Re-Os compound ReOs6 (P63/m) by DFT-r2SCAN => modulus of rigidity (G) 273 GPa, tensile modulus 675 GPa
neodymium gallium oxide (Nd3GaO6) (Cmc21) by DFT-r2SCAN => average volume per atom 14.9 Å^3/atom [expt.: volume = 14.77 Å³/atom (diffraction)]
PbGeF6 (R-3m) by r2SCANh => calculated smallest direct gap 7.43 eV, crystallographic density D_x 6.43 g/cc
HgSi2H6 (Pnnm) by r2SCAN+D4 => ΔH_f 0.06 eV atom⁻¹
potassium manganese oxide (KMnO2) (Pmc21) by r2SCAN+U+rVV10 => crystallographic density D_x 4.03 g/cc
indium zinc sulfide (ZnIn2S4) (Cmc21) by r2SCAN+rVV10 => average volume per atom 23.7 Å^3/atom [expt.: ZnIn2S4 (R3m): volume = 22.90 Å³/atom (diffraction)]
calcium beryllium osmium nitride (Ca2BeOsN4) (I-4), without spin polarization by r2SCAN+rVV10 => crystallographic density D_x 5.69 g/cc, cohesive energy 5.17 eV atom⁻¹, electronic density of states at the Fermi level N(E_F) 0.035 per eV per atom
CsCuFeF6 (C2/c) by r2SCAN+U => current spin polarization along the optimal direction 0.0 %, maximal altermagnetic spin-splitting energy 0.00 eV, mean altermagnetic band splitting 0.000 eV
copper cobalt fluoride (CuCoF6) (I4/m) by r2SCAN+U => crystallographic density D_x 3.86 g/cc, signed distance to the hull of all other phases (positive above) 18 meV atom⁻¹
caesium nickel bromide (CsNiBr3) (P63/mmc) by r2SCAN+U+rVV10 => current spin polarization along the optimal direction 0.0 %, maximal altermagnetic spin-splitting energy 0.00 eV, mean altermagnetic band splitting 0.000 eV, energy by which the lowest altermagnetic ordering is favored over its best non-AM competitor -1.3 meV per magnetic atom
lanthanum oxide (LaO2) (C2/m) by DFT-r2SCAN => net magnetization 0.00 μB per atom
Cu4SiAs2P6 (P-1) by r2SCANh => net magnetization 0.00 μB per atom
actinium technetium germanide (AcTcGe) (P4/nmm) by DFT-r2SCAN => average volume per atom 24.2 Å^3/atom
cesium platinum fluoride (Cs3PtF) (R-3c) by r2SCAN+rVV10 => ΔH_f -1.21 eV atom⁻¹
Li13Sn5 (P-3m1) by DFT-PBE => net magnetization 0.00 μB per atom
tantalum cobalt boride (TaCoB) (Pnma) by DFT-PBE => crystallographic density D_x 12.68 g/cc, signed distance to the hull of all other phases (positive above) 6 meV atom⁻¹, cohesive energy 7.09 eV atom⁻¹, electronic density of states at the Fermi level N(E_F) 0.79 per eV per atom
U3Cs2Si2O13 (R-3m) by r2SCAN+U => crystallographic density D_x 6.00 g/cc
perovskite yttrium manganate, double counting: following, kelvin: 600 by PBEsol+DMFT at 600 K, paramagnetic => paramagnetic DFT+DMFT gap 1.3 eV, largest PM-state long-lived site magnetic moment along one axis calculated with DMFT 3.9 Bohr magnetons, maximum DMFT instantaneous local moment √⟨m_z²⟩ 3.97 Bohr magnetons [expt.: YMnO3 (hexagonal, P63cm): optical gap = 1.28 eV (single crystal, 298 K, absorption edge)]
palladium(II) diphosphate (Pd2P2O7) (C2/m) by DFT-PBEsol => ΔH_f -1.51 eV atom⁻¹
Sr9P5N12 (P-1) by DFT-HSE06 => net magnetization 0.00 μB per atom
potassium beryllium phosphate (KBePO4) (Pna21) by an optimally tuned hybrid => calculated energy gap 9.42 eV
sodium manganese(III) oxide (NaMnO2) (Cmcm) by r2SCAN+rVV10 => net magnetization 0.00 μB per atom
tungsten osmium boride (WOsB4) (Pmma) by DFT-PBE => crystallographic density D_x 12.44 g/cc, cohesive energy 7.31 eV atom⁻¹, electronic density of states at the Fermi level N(E_F) 0.20 per eV per atom
calcium manganese silicide (CaMn2Si2) (I4/mmm) by DFT-PBE => maximum local moment m_max 1.99 Bohr magnetons, volume magnetization μ_0M 0.00 T, abs(P(E_F)) 0.0 %, energy change from FM to the most stable non-FM ordering -17 meV per magnetic atom
Be(HF2)F (P212121) by DFT-PBE => ΔH_f -2.57 eV atom⁻¹
ScLaOS2 (P21/m) by DFT-HSE06 => calculated smallest direct gap 2.77 eV
Pt-Be compound PtBe2 (Pnma) by DFT-r2SCAN => average volume per atom 10.4 Å^3/atom
magnesium selenide (MgSe) (P42/mnm) by DFT-HSE06 => calculated energy gap 3.61 eV [expt.: MgSe (zinc blende, F-43m): band gap = 4.05 eV (300 K)]
KNaNi2O4 (Cm) by r2SCAN+U => calculated smallest direct gap 1.02 eV
thorium osmium boride (ThOs3B2) (P6/mmm), compare: mixture by RPBE => V_0 (RPBE) 14.09 Å^3/atom, energy of formation E_f at the RPBE level -0.360 eV atom⁻¹
lithium manganese oxide (Li5MnO6) (C2/m) by r2SCAN+U => ΔH_f -1.70 eV atom⁻¹
niobium gold beryllium silicide (Nb5AuBeSi) (Fmmm) by DFT-r2SCAN => average volume per atom 16.2 Å^3/atom